Cd2Br3Cl, isolated sheet / r2SCAN+D3(BJ) / calculated bandgap energy 3.98 eV
MgCdSe2 (P3m1), (11-20) surface, 8.6 Å film / HSE06@PBE / calculated bandgap energy 2.85 eV
alpha-GeSe (Pnma), sheet, 4 layers / HSE06@PBE / calculated bandgap energy 1.31 eV [experiment: GeSe (Pnma): band gap 1.26 eV (nanostructure, 4 layers, diffuse reflectance)]
HInO2 (Pmn21), (100) surface, 4.9 Å film / PBE0@PBE / calculated bandgap energy 4.00 eV [experiment: HInO2 (Pmn21): optical gap 3.7 eV (at an unstated temperature, by diffuse reflectance, on a powder)]
SnGe (Pmma, orthorhombic) / rSCAN / calculated bandgap energy 0.00 eV
titanium(IV) oxide (TiO2), thin (101)-oriented layer, about 10 Å thick / DFT-LDA / calculated bandgap energy 2.04 eV
MgCd4ZnSe3S3 (Pm) / BLYP / calculated bandgap energy 1.35 eV
PdCoSi2 (P21/m, monoclinic), (0 1 0) surface plane, 9.9 Å film / AM05 / calculated bandgap energy 0.00 eV
Sn4Cu (Ccce, orthorhombic) / DFT-LDA / calculated bandgap energy 0.00 eV
Na2ClBr (R-3m) / HSE03 / calculated bandgap energy 5.16 eV
Ni5Ir2CoSi8 (Pm, monoclinic) / LAK / calculated bandgap energy 0.00 eV
InCuSTe (R3m, rhombohedral), (11-20) surface plane, 8.4 Å film / DFT (PBEsol) / calculated bandgap energy 0.18 eV
Al2In3P2As3 (Cm, monoclinic), (0 1 0) surface plane, 4.1 Å film / r2SCAN meta-GGA / calculated bandgap energy 2.14 eV
hcp Al (P63/mmc), (11-20) surface, 7.1 Å film / DFT-LDA / calculated bandgap energy 0.00 eV [experiment: bulk Al (Fm-3m): band gap 0 eV (a metal, no gap)]
Ga3As2Sb (Imm2, orthorhombic), (0 1 0) surface plane, 6.3 Å film / DFT (PBE) (remark: doubtful: the gap is so narrow that the bands may be crossed or inverted) / calculated bandgap energy 0.06 eV
WPI (P63mc, hexagonal), isolated sheet, 2 layers / PBE+D3(BJ) / calculated bandgap energy 0.00 eV
RbAgIn2Br8 (P-1) / DFT (PBEsol) / calculated bandgap energy 0.75 eV
In2NP (P3m1, trigonal), (11-20) surface plane, 5.8 Å film / HSE06 hybrid DFT / calculated bandgap energy 1.28 eV
Ga5PAs4 (R3m, rhombohedral), (11-20) surface plane, 6.0 Å film / r2SCAN+D3(BJ)-ATM / calculated bandgap energy 0.60 eV [experiment: bulk GaP0.2As0.8 (alloy, F-43m): band gap 1.65 eV (300 K, direct, electroreflectance)]
monoclinic hafnium(IV) oxide, (0 1 0) surface plane, 10.3 Å film / PBE0@PBE / calculated bandgap energy 4.01 eV [experiment: bulk HfO2 (monoclinic, P21/c): band gap 6.0 eV (approximate)]
In2AsSb (R3m, rhombohedral), (11-20) surface plane, 11.2 Å film / HSE06+D3(BJ)-ATM / calculated bandgap energy 1.14 eV [experiment: InAs0.50Sb0.50 (alloy, zinc blende, F-43m): band gap 0.11 eV (film, 5 K, magneto-infrared transmission)]
HgZnSSe (P3m1, trigonal), (11-20) surface plane, 6.2 Å film / HSE06 hybrid DFT / calculated bandgap energy 2.51 eV
MoWC (P21/c, monoclinic), (0 0 1) surface plane, 12.1 Å film / DFT-LDA / calculated bandgap energy 0.00 eV
AlGaCdTe4 (C2, monoclinic) / HSE06+D3(BJ) / calculated bandgap energy 2.09 eV
2H-SnS2 (P-3m1), sheet, 5 layers / DFT-LDA / calculated bandgap energy 1.20 eV [experiment: SnS2 (P-3m1): band gap 2.27 eV (monolayer)]
HfTiCSi (Pmc21), (010) surface, 14.4 Å film / DFT-LDA / calculated bandgap energy 0.00 eV
copper aluminium ditelluride (CuAlTe2) (I-42d, tetragonal), (1 1 0) surface plane, 6.4 Å film / HSE06 hybrid DFT / calculated bandgap energy 0.75 eV [experiment: bulk CuAlTe2 (chalcopyrite, I-42d): band gap 2.06 eV (300 K)]
4H-gallium monoselenide, isolated sheet, 3 layers / GLLB-SC / calculated bandgap energy 2.28 eV [experiment: GaSe (P63mc): band gap 2.3 eV (film, 3 layers, 77 K, scanning tunnelling spectroscopy)]
Li2CdSnS4 (Pmn21) / DFT (PBE) / calculated bandgap energy 2.06 eV [experiment: optical gap 3.26 eV (diffuse-reflectance spectroscopy)]
ZnSnSe2 (R3m, rhombohedral), isolated sheet, 2 layers / PBE0@PBE / calculated bandgap energy 2.00 eV
nickel (Ni) (Fm-3m, cubic), (0 0 1) surface plane, 3.5 Å film / vdW-DF-cx / calculated bandgap energy 0.00 eV [experiment: bulk Ni (Fm-3m): band gap 0 eV (a metal, no gap)]
SnPbSSe (R3m, rhombohedral), (11-20) surface plane, 8.5 Å film / DFT (PBE) / calculated bandgap energy 1.05 eV